Calculated properties

According to r²SCAN, a Bi3 Ga1 O6(130) slab [Cmc21] (terminated by O over Bi2O, from the bulk band edges) has an ionisation energy of 5.6 eV. According to HSE06, an As1 Sb1 Sn1 Sr2(001) slab [P21/m] (terminated by SrSb over Sn, from the bulk band edges) has an ionisation energy of 3.6 eV. At the HSE06 level, an As3 Be2 P1 Sn2(11-1) slab [C2] (terminated by P over BeSn, from the bulk band edges) shows an ionisation energy of 5.4 eV. At the HSE06 level, an Ag3 P11(11-1) slab [Cm] (terminated by half a plane of Ag over P, from the bulk band edges) shows an ionisation energy of 5.0 eV. At the HSE06 level, an O5 Sr2 W1(001) slab [C2/c] (terminated by half a plane of O over Sr, from the bulk band edges) shows an ionisation energy of 5.4 eV. According to HSE06, an Al1 F5 Mg1(101) slab [Immm] (terminated by half a plane of AlF2 over F, from the bulk band edges) has an ionisation energy of 10.8 eV. According to HSE06, a thallium zinc phosphate(100) slab [P21] (terminated by Tl over O, from the bulk band edges) has an ionisation energy of 6.9 eV. According to r²SCAN, a Ba2 Fe3 La1 O9(10-11) slab [P-3m1] (terminated by half a plane of FeO2 over O, from the bulk band edges) has an ionisation energy of 4.5 eV. According to HSE06, a H6 Ir1 Na2 O6(111) slab [P-1] (terminated by 3 H over 3 O, from the bulk band edges) has an ionisation energy of 4.2 eV. In experiments on Ta3N5 (orthorhombic, Cmcm), the ionisation energy is 6.2 eV (nanostructure, UPS). At the r²SCAN level, an orthorhombic tritantalum pentanitride(110) slab (terminated by 2 N over N, from the bulk band edges) shows an ionisation energy of 5.8 eV. At the HSE06 level, the (011) surface of Ag2ZnAlF7 [Imma] (ending in F over F and 2 F, from the bulk band edges) shows an ionisation energy of 8.9 eV. At the r²SCAN level, a PbFCl-type NdSF(001) slab (terminated by S over Nd, from the bulk band edges) (remark: 4f levels left out) shows an ionisation energy of 6.7 eV. According to HSE06, a Cl9 Cs3 W2(10-10) slab [P63/mmc] (terminated by half a plane of CsCl over 2 Cl, CsW, Cl, 2 Cl, Cl, CsW, 2 Cl, CsCl and 2 Cl, from the bulk band edges) has an ionisation energy of 5.1 eV. According to HSE06, a Ba2 Bi2 O2 S3(001) slab [C2/m] (terminated by half a plane of S over Bi, from the bulk band edges) has an ionisation energy of 5.4 eV. At the HSE06 level, a barium cobalt vanadate(101) slab [I41/acd] (terminated by O (out of CoO2) over CoO (out of CoO2) and O, from the bulk band edges) shows an ionisation energy of 6.8 eV. According to r²SCAN, a Cu1 Er1 S3 Sr1(130) slab [Cmcm] (terminated by Cu over SrS, from the bulk band edges) (remark: 4f levels left out) has an ionisation energy of 4.2 eV. At the HSE06 level, an As1 S6 Sb3(010) slab [Pmc21] (terminated by S over As, S, S and Sb, from the bulk band edges) shows an ionisation energy of 6.7 eV. At the HSE06 level, an yttrium cyanamide(010) slab [C2/m] (terminated by Y2C3N6 over Y2C3N6, from the bulk band edges) shows an ionisation energy of 6.0 eV. At the HSE06 level, an As4 Si1 Sn1 Zn2(001) slab [I-4] (terminated by half a plane of ZnSn over 2 As, from the bulk band edges) shows an ionisation energy of 4.7 eV. According to HSE06, the (100) surface of tephroite (dimanganese silicate) (terminated by Mn over 2 O, from the bulk band edges) has an ionisation energy of 5.4 eV. At the HSE06 level, a Ba3 Mo1 O6(100) slab [C2/m] (terminated by 2 O over BaMo, from the bulk band edges) shows an ionisation energy of 5.9 eV. At the HSE06 level, the (10-1) surface of CaBiO2F [P21/m] (ending in O over CaBi, from the bulk band edges) shows an ionisation energy of 5.5 eV. According to r²SCAN, an Ag2 Ca1 F4(241) slab [Cmmm] (terminated by 2 F over CaAg2, from the bulk band edges) has an ionisation energy of 6.1 eV. According to r²SCAN, a Ge7 Si9(10-4) slab [P1] (terminated by Ge4Si4 over Ge3Si5, from the bulk band edges) has an ionisation energy of 4.9 eV. At the HSE06 level, an As4 Cd1 Mg1 Sn2(001) slab [I-4] (terminated by half a plane of As over MgSn, from the bulk band edges) shows an ionisation energy of 5.4 eV. At the r²SCAN level, a B1 F1 Mg2 O3(210) slab [Pnma] (terminated by O2F over O, from the bulk band edges) shows an ionisation energy of 6.5 eV. At the HSE06 level, a zinc tantalate(100) slab [P42/mnm] (terminated by 3 O over ZnTa2, from the bulk band edges) shows an ionisation energy of 8.7 eV. At the HSE06 level, the (110) surface of MgB7 [Imma] (ending in half a plane of B over Mg, from the bulk band edges) shows an ionisation energy of 4.8 eV. According to HSE06, the (010) surface of CoAsS [Pca21] (ending in S over Co, from the bulk band edges) has an ionisation energy of 6.0 eV. According to r²SCAN, the (13-40) surface of Tl3PO4 [P63] (ending in half a plane of Tl2O2 over 2 Tl, PO, 2 O, half a plane of Tl2O2 and 2 Tl, from the bulk band edges) has an ionisation energy of 5.2 eV. At the HSE06 level, a 2H-copper indium oxide(10-11) slab [P63/mmc] (terminated by half a plane of In over O, from the bulk band edges) shows an ionisation energy of 4.9 eV. At the r²SCAN level, the (10-11) surface of MgBe2N2 [P-3m1] (ending in Be over N, from the bulk band edges) shows an ionisation energy of 4.0 eV.